[DFT (PBEsol)] cubic perovskite SrFeO3, +1% equibiaxial strain in (001): calculated Eg = 0.00 eV; vs measured: SrFeO3 (Pm-3m): band gap 0.0 eV (film, ellipsometry)
[hybrid DFT (HSE06)] Ir2B3 (P63/mmc): enthalpy of formation = -0.19 eV per atom
[DFT (PBEsol)] MoCo3Si4 (R3), +1.5% biaxial strain in the (10-10) plane: electronic DOS in a window of about ±0.2 eV centered on the Fermi energy = 0.758 states/eV per atom, E(ε) − E(0) = 5.896 meV atom⁻¹, direction-averaged in-plane stress σip (positive for tension) = 5.338 GPa
[DFT (PBEsol)] Ru2Al3 (I4/mmm): mean atomic volume = 13.5 Å³ per atom
[revTPSS] Hf2ZrGeO8 (I-42m): calculated Eg = 4.42 eV
[MACE-MPA-0 (machine-learned potential)] ZrWCSi (R3m): mean atomic volume = 14.2 Å³ per atom
[DFT (PBEsol)] YMnC (P42/mmc) (remark: not the ground state): C13 = 51.39 GPa, C33 = 141.7 GPa, C44 = 57.30 GPa, highest spin magnetic moment among all atomic sites = 2.031 Bohr magnetons, polycrystalline Poisson's ratio ν (Hill average) = 0.241, speed of sound (longitudinal, polycrystalline) = 6.043 km s⁻¹
[DFT (r2SCAN)] Ge5S3Se2 (Immm) (remark: doubtful: it includes the strain energy of another functional's geometry): enthalpy of formation = -0.13 eV per atom